First-principles data

Al3MoHf2 in P63/mmc, #194; r²SCAN (remark: the magnetic order is undecided); magnetic moment per atom 0.0 Bohr magnetons per atom
ottemannite Sn2S3 in Pnma; r2SCAN+rVV10; aa component of the lattice thermal conductivity tensor at 300 K (BTE with r2SCAN force constants) 0.97 W m-1 K-1; b-axis lattice thermal conductivity at 300 K from the Boltzmann transport equation with r2SCAN 4.51 W m-1 K-1; c-axis κ_lat at 300 K from first-principles Boltzmann transport (r²SCAN) 0.77 W m-1 K-1; κ-weighted median phonon MFP (r2SCAN, BTE, 300 K) 13.9 nm; κL (avg., isotopically pure, 300 K, r2SCAN-BTE) 2.13 W m-1 K-1; 4-phonon to total scattering rate ratio for heat-carrying modes (phonon BTE, r2SCAN, 300 K) 12.0 %
Fe4CoAl2 in R-3m; r²SCAN; cell volume per atom 12 Å³ per atom
Tl2Mg4Ba in P42/mnm, #136; r²SCAN; density 5.52 g/cm^3; energy above the convex hull of competing phases 26 meV atom⁻¹; energy of cohesion 2.09 eV atom⁻¹; DOS at the Fermi level 0.60 per eV per atom
In3CuSb2Te2 in P-4m2, #115; PBEsol-1/2; PBEsol-1/2 lowest direct band gap minus fundamental band gap 0.00 eV
Sn3BaS4 in Pm, #6; r2SCAN+rVV10; magnetic moment per atom 0.0 Bohr magnetons per atom
V2NiO6 in C2/c, #15; r2SCAN+U; cell volume per atom 13 Å³ per atom [expt.: V2NiO6 (P-1): volume 10.88 Å³/atom (diffraction)]
Hg2SiTe4 in I-4; r2SCAN+rVV10; ΔEf -0.1 eV atom⁻¹
RhCaGe in P4/nmm, #129; r²SCAN; density 5.91 g/cm^3; energy above the convex hull of competing phases 13 meV atom⁻¹; energy of cohesion 4.62 eV atom⁻¹; DOS at the Fermi level 0.48 per eV per atom
Sn2Li2Se3 in C2/m, #12; r2SCAN+rVV10; G 19 GPa; E 45 GPa
Mn2ErGe2 in I4/mmm, #139; r²SCAN; G 49 GPa; E 124 GPa
CuZr4Ge in I422, #97; r²SCAN; bulk modulus 117 GPa